First-principles data

formula	space group	system	lab value	method	remark	average volume per atom [Å³/atom]
cubic SnMnCo₂	Fm-3m, no. 225	-	volume 13.57 Å³/atom (diffraction)	r2SCAN	-	13.2
rhombohedral Al₂Ga₅SbAs₆	R3m, no. 160	[11-20] axis strained uniaxially by +3%	-	PBEsol	-	23.9
trigonal AlGaAs₂	P3m1, no. 156	-	-	PBEsol+D3(BJ)	-	22.4
tetragonal Cr₂YGeSi	I4mm, no. 107	-	-	PBEsol	not the ground state	15.7
monoclinic VGaO₄	C2/m, no. 12	-	-	MACE-MPA-0 (machine-learned potential)	-	11.9
NaCl-type SrO	-	-	volume 17.01 Å³/atom (diffraction)	r2SCAN	-	17.3
tetragonal GaTi₂Hf	P4/mmm, no. 123	-	-	r2SCAN	-	17.3
orthorhombic SnGa₂Sr₃Ge	Imm2, no. 44	-	-	HSE06	-	29.5
Ga2TeSe	Pm	-	-	r2SCAN+D3(BJ)	-	27.4
cubic ScBa₂AsO₆	Fm-3m, no. 225	-	-	PBEsol	-	12.6
cubic SnSr₂	Fm-3m, no. 225	-	SnSr2 (Pnma): volume 37.95 Å³/atom (diffraction)	r2SCAN	-	42.8
Cd3SnSe4	I-42m	-	-	PBEsol	-	30.2
tetragonal AlSc₂N₃	I4/mmm, no. 139	[001] axis strained uniaxially by +1.5%	-	r2SCAN	-	10.6
monoclinic TaTl₂KO₄	Cm, no. 8	under biaxial strain of -1% in the (001) plane	-	SevenNet-0 (machine-learned potential)	-	21.9
tetragonal RbNaSeO₄	I-4, no. 82	-	-	MS-B86bl	-	23.6
monoclinic WYO₄	C2/c, no. 15	-	-	MACE-MPA-0 (machine-learned potential)	-	12.7
tetragonal In₄CuAu	P4/mmm, no. 123	-	-	PBEsol	-	21.8
tetragonal MnRb₂I₄	I4/mmm, no. 139	under biaxial strain of -1.5% in the (001) plane	-	HSE06	-	43.4
orthorhombic Al₃GaN₄	Amm2, no. 38	under biaxial strain of -1% in the (001) plane	-	r2SCAN	-	10.6
orthorhombic Au₃Si	Cmmm, no. 65	-	-	r2SCAN	-	17.3
triclinic SnMg₂GeAs₃P	P1, no. 1	-	-	r2SCAN	-	25.5
trigonal Ga₃InTe₃Se	P3m1, no. 156	under biaxial strain of +0.75% in the (0001) plane	-	LDA	-	29.0
MoAs2	C2/m	-1.6% biaxial strain in the (001) plane	unstrained MoAs2 (C2): volume 16.77 Å³/atom (diffraction)	HSE06	-	16.1
monoclinic SnCa₂F₈	C2/m, no. 12	-	-	PET-MAD-S 1.6 (machine-learned potential)	-	13.9
orthorhombic VTiC	Pmn2₁, no. 31	-	-	PET-OMAD-S (machine-learned potential)	-	11.6
CaPtGeSi2	Fmm2	-	-	optB88-vdW	-	18.9
monoclinic ZrHfO₄	Pc, no. 7	under biaxial strain of +1% in the (001) plane	-	r2SCAN	-	11.4
tetragonal MgSe	P4₂/mnm, no. 136	-	-	HSE06	-	27.4
orthorhombic SiHF₃	Cmc2₁, no. 36	-	-	rVV10	-	14.1
tetragonal InZrSc₂	P4/mmm, no. 123	-	-	HSE12s	-	23.3
c-BN	-	[001] axis strained uniaxially by -1%	unstrained BN (F-43m): volume 5.91 Å³/atom (diffraction)	PET-MAD-S 1.6 (machine-learned potential)	-	5.8
monoclinic Mg₂Ge₃O₈	C2/m, no. 12	-	-	rigid-ion Morse (force field)	-	10.6